1. MnFeHfSn2 in I-4m2: PBEsol E_form 0.11 eV/atom
2. Nb2Mo2S7Se in P3m1: r2SCAN+D3(BJ) E_form -1.10 eV/atom
3. silica (SiO2) in Cc: r2SCAN volume 15.1 A^3/atom [expt.: volume 14.74 Å³/atom (diffraction)]
4. Pb3SnSe2Te2 in P4/mmm, uniaxial strain ε = +0.75% along [110]: PBEsol strain energy per atom 0.677 meV per atom, applied uniaxial stress (σ > 0 for tension) 0.961 GPa
5. PdNS2F6 in Cmmm: SOGGA calculated band-gap energy 0.00 eV
6. D019 WIr3: LDA density of states N(E) averaged over approximately EF ± 0.2 eV 0.541 states/eV per atom
7. FeCo9Ni2 in P3m1: PBEsol E_form 0.01 eV/atom
8. Ti4Ge3O in Cmmm: MACE-MPA-0 (machine-learned potential) (remark: doubtful: it relaxed to a cell whose proportions differ from the given one's by over 8%) E_form -0.86 eV/atom
9. Ca3Ag2Sn2As4 in P-3m1, +0.5% biaxial strain in the (0001) plane: r2SCAN+rVV10 volume 25.4 A^3/atom
10. arsenic triselenide (As2Se3) in C2/m: LDA calculated band-gap energy 0.54 eV [expt.: As2Se3 (amorphous): optical gap 1.7 eV (optical absorption edge)]
11. Hg2Cd3Te5 in R3m, -1% (11-20) biaxial strain: HSE06 calculated minimum direct band gap 0.684 eV, strain energy per atom 1.706 meV per atom, average in-plane stress (σxx + σyy)/2 (tensile > 0) -0.696 GPa
12. Ag2ZnSiS2Te2 in Pm: PET-MAD-S 1.6 (machine-learned potential) volume 25.0 A^3/atom
13. Sr3Ga2O6 in I4/mmm: PBEsol CBM effective mass 0.34 m0
14. HgCdSTe in R3m: PBEsol min. optical phonon freq. at Γ (imag. as negative) 19.41 cm-1
15. NaCaIrH6 in P4/nmm: MACE-MPA-0 (machine-learned potential) aggregate shear-wave velocity VS 2.541 km/s, Debye temperature derived from elastic moduli 380.1 K
16. neptunium disilicide (NpSi2) in C2/c, +4.5% (001) biaxial strain: PBEsol+SOC net spin moment 0.00 Bohr magnetons per atom
17. Mg2Pb3S3Se2 in Imm2: r2SCAN+D3(BJ) hole effective mass mh* harmonically averaged over directions 0.262 m0
18. HfNb5MoN7 in I4mm: MACE-MPA-0 (machine-learned potential) (remark: without LO-TO splitting) highest optical phonon frequency at Γ 553 cm-1
19. Sb2STe2 in R-3m: vdW-DF2 volume 35.2 A^3/atom
20. Ag3CuS2 in I41/a, +1.6% (001) biaxial strain: r2SCAN+D4 photon energy at which the absorption coefficient reaches 10 μm⁻¹ 2.111 eV, optical reflectivity at a wavelength of 589 nm 33.90 %, refractive index n (λ = 589 nm) 3.727, refractive index n (λ = 193 nm) 1.687, extinction coefficient at 193 nm 1.685
21. GaAl2PAs2 in Imm2, -1% (100) biaxial strain: r2SCAN strain energy per atom 2.517 meV per atom, average in-plane stress (σxx + σyy)/2 (tensile > 0) -1.762 GPa
22. Hf3Pt2FeAl3 in P-62m: HSE06 calculated band-gap energy 0.00 eV
23. Zr5Mn4Ru in P4/mmm, on the lattice of Nb5Mn4Ru: LDA calculated band-gap energy 0.00 eV
24. Zn3InAlSe6 in R3: HSE06 calculated minimum direct band gap 2.315 eV, hole effective mass mh* harmonically averaged over directions 0.522 m0